Calculated properties

tetragonal Sr₄Au₃Sb (strontium gold antimonide) (I4/mmm), -2% biaxial strain in the (001) plane by HSE06 -> density of states within about 0.2 eV of the Fermi level 0.461 states/eV per atom, energy relative to the unstrained cell 6.267 meV/atom, mean in-plane stress, positive in tension -1.723 GPa
tetragonal intermetallic Ti₂Ag (I4/mmm), -2.25% uniaxial strain along [001], other dimensions held by r²SCAN -> mean distance to the nearest neighbour 2.805 Å, shortest distance from Ti to its first shell of neighbours 2.772 Å, longest distance from Ti to its first shell of neighbours 2.942 Å
monoclinic Ba₂N₆BrCl (Pm) by MS0 -> theoretical band gap 4.60 eV
Rb2MoOCl5 (I4mm), +2% biaxial strain in the (110) plane, other dimensions held by SevenNet-l3i5 (machine-learned potential) -> energy relative to the unstrained cell 1.781 meV/atom, mean in-plane stress, positive in tension 0.451 GPa
orthorhombic In₄AlP₃As₂ (Imm2) by r²SCAN -> density 4.738 g/cm³, mean distance to the nearest neighbour 2.502 Å, lattice constant a 4.162 Å, lattice constant b 20.89 Å, lattice constant c 5.876 Å, mean distance from the Al site to its 4 nearest neighbours 2.407 Å
tetragonal intermetallic MgLaYAl (P4₂/mmc) by HSE06 -> density of states within about 0.4 eV of the Fermi level 0.606 states/eV per atom
trigonal RbTlHg₂Sb₂ (rubidium thallium mercury antimonide) (P3̄m1), on the lattice of CsTlHg2Sb2 by PBEsol -> bulk modulus 23 GPa
BaMgMnO4 (I4mm) by PET-OMat-S (machine-learned potential) -> volume 14.2 Å³ per atom
cubic intermetallic Au₂CoSn (Fm3̄m) by PBEsol (remark: not the ground state) -> volume 16.7 Å³ per atom
monoclinic Sr₂RuFeS₆ (strontium ruthenium iron sulfide) (C2/m) by HSE06 (remark: doubtful: it includes the strain energy of another functional's geometry) -> energy of formation -0.90 eV per atom
Sb2Se5 (C2/m), on the lattice of As2Se5 by rev-vdW-DF2 -> mean distance to the nearest neighbour 2.623 Å, mean distance from the Sb site to its 3 nearest neighbours 2.616 Å
orthorhombic NaZn₂AlSe₄ (sodium zinc aluminum selenide) (Aem2) by PBEsol -> mean electron mass 0.15 electron masses
hexagonal InCuAl₂O₄ (indium copper aluminum oxide) (P6̄m2), -2.25% uniaxial strain along [11-20], other dimensions held by PBEsol -> energy relative to the unstrained cell 5.847 meV/atom, uniaxial stress, positive in tension -7.494 GPa
trigonal Ca₂AsI (P3m1) by r²SCAN -> volume 34.5 Å³ per atom [measured: Ca2AsI (R-3m): volume = 31.10 Å³/atom (diffraction)]
Pt6FeIr (P-3m1), on the lattice of Rh6FeIr by r²SCAN -> density of states within about 0.4 eV of the Fermi level 1.077 states/eV per atom, spin polarisation near the Fermi level -13.00 %, largest spin moment on one atom 3.422 μB
orthorhombic La₂PdPtAu₂Al₄ (Amm2) by HSE06 -> theoretical band gap 0.00 eV
tetragonal MgCdS₂ (magnesium cadmium sulfide) (P4/mmm) by LDA (VWN) -> theoretical band gap 0.00 eV
orthorhombic intermetallic PdNi₂AuIn₂ (Cmmm) by LDA -> density of states within about 0.2 eV of the Fermi level 0.632 states/eV per atom
orthorhombic Li₄NiN₂ (lithium nickel nitride) (Immm) by PBEsol (remark: not the ground state) -> transverse speed of sound in a polycrystal 3.469 km/s, elastic Debye temperature 501.2 K
monoclinic Li₂YScSe₄ (lithium yttrium scandium selenide) (P2/m) by PBEsol -> transverse speed of sound in a polycrystal 2.611 km/s, elastic Debye temperature 311.9 K
tetragonal F (I4/m), at 8 GPa by r2SCAN+D3(BJ) -> lattice constant a 8.100 Å, lattice constant c 2.606 Å, density 2.952 g/cm³, mean distance to the nearest neighbour 1.415 Å, shortest distance from F to its first shell of neighbours 1.415 Å, longest distance from F to its first shell of neighbours 1.415 Å [measured: F2 (solid) at ambient pressure: density = 1.9 g/cm³]
trigonal HgZnSeTe (P3m1) by SevenNet-0 (machine-learned potential) -> elastic constant C44 10.70 GPa, Poisson's ratio (Hill average) 0.372, longitudinal speed of sound in a polycrystal 2.946 km/s, transverse speed of sound in a polycrystal 1.329 km/s, elastic Debye temperature 143.5 K
tetragonal UNi₂Si₂ (uranium nickel silicide) (P4/nmm) by r²SCAN (remark: doubtful) -> volume 14.7 Å³ per atom [measured: UNi2Si2 (I4/mmm): volume = 15.01 Å³/atom (diffraction)]
cubic NaAg₂AlF₆ (sodium silver aluminum fluoride) (Fm3̄m), at 4.5 GPa by DD-r2SCANH -> theoretical smallest direct gap 7.093 eV
hexagonal Ti₄SnSiC₂ (P6̄m2), +1% uniaxial strain along [11-20] by r²SCAN -> lattice constant a 3.114 Å, lattice constant c 13.21 Å, density 5.392 g/cm³, mean distance to the nearest neighbour 2.294 Å, shortest distance from Sn to its first shell of neighbours 2.948 Å, longest distance from Sn to its first shell of neighbours 3.142 Å
Mg2Al3GaO8 (R-3m) by r2SCAN0 -> theoretical smallest direct gap 7.887 eV
tetragonal BaMgCo₅P₂ (barium magnesium cobalt phosphide) (P4/mmm) by optPBE-vdW (remark: doubtful) -> density of states within about 0.2 eV of the Fermi level 1.075 states/eV per atom
TlSrF3 (Pm-3m) by r²SCAN -> onset of strong absorption (10 per μm) 5.162 eV, reflectance at 589 nm 6.386 %, refractive index at 589 nm 1.676, extinction coefficient at 589 nm 0.000, refractive index at 193 nm 1.902, extinction coefficient at 193 nm 0.949
hexagonal YCsO₂ (yttrium cesium oxide) (P6₃/mmc) by PBEsol -> theoretical smallest direct gap 1.322 eV
tetragonal BeZnTe₂ (beryllium zinc telluride) (I4̄2d) by MACE-MPA-0 (machine-learned potential) -> energy of formation -0.44 eV per atom
tetragonal intermetallic TiAu₆Zn (P4/mmm) by HSE06 (remark: doubtful: it relaxed to a cell whose proportions differ from the given one's by over 8%) -> energy of formation -0.16 eV per atom
orthorhombic BaSe₂Mo₂O₁₁ (Cmc2₁), +1.5% biaxial strain in the (010) plane by PBEsol (remark: doubtful) -> hole mass (harmonic mean over directions) 3.933 m_e